DFT results

PBE0@PBE predicts that the (112̄0) facet of Al₂AsSb (space group P3m1, No. 156) (8.4 Å film) has a calculated smallest direct gap of 2.535 eV.
When bulk CsCl (Pm-3m) is measured, the band gap is 8.3 eV. SCAN predicts that the (0 0 1) facet of β-CsCl (6.9 Å film) has a calculated smallest direct gap of 5.421 eV.
PBEsol+D3 gives the (0 0 1) facet of GeSiO₄ (space group P2₁/c, No. 14) (4.7 Å film) a calculated smallest direct gap of 4.062 eV.
GGA-PBEsol predicts that the (112̄0) facet of SnSi₂CGe₂ (space group P3m1, No. 156) (3.8 Å film) has a calculated smallest direct gap of 0.804 eV.
Experimentally, bulk GeO2 (rutile, P42/mnm) has a band gap of 4.68 eV (10 K, optical absorption). r²SCAN predicts that the (100) surface of α-PbO2-type GeO2 (space group Pbcn) (6.5 Å film) has a calculated smallest direct gap of 2.741 eV.
HSE06@PBE predicts that the (112̄0) facet of Zn₄SSe₂Te (space group P3m1, No. 156) (10.0 Å film) has a calculated smallest direct gap of 2.541 eV.
Experimentally, bulk Sc2O3 (Ia-3) has a band gap of 6.0 eV (approximate). r²SCAN predicts that the (0001) facet of A-type Sc₂O₃ (11.1 Å film) has a calculated smallest direct gap of 4.497 eV.
HSE06@PBE predicts that the (11-20) surface of YLuO3 (space group P3m1) (3.6 Å film) has a calculated smallest direct gap of 4.533 eV.
LDA predicts that a 2D sheet of InBr₃ (space group C2/m, No. 12) (2 layers) has a calculated smallest direct gap of 2.675 eV.
Experiment gives NaBiS2 (alloy, Fm-3m) a band gap of 1.4 eV (nanostructure, optical absorption). GGA-PBE predicts that the (112̄0) facet of NaBiS₂ (space group R3̄m, No. 166) (16.1 Å film) has a calculated smallest direct gap of 1.562 eV.
HSE06@PBE gives the (112̄0) facet of CaHfO₂F₂ (space group R3m, No. 160) (7.3 Å film) a calculated smallest direct gap of 6.300 eV.
revPBE gives the (1 0 0) facet of Ga₃PAsSb (space group Imm2, No. 44) (8.1 Å film) a calculated smallest direct gap of 0.771 eV.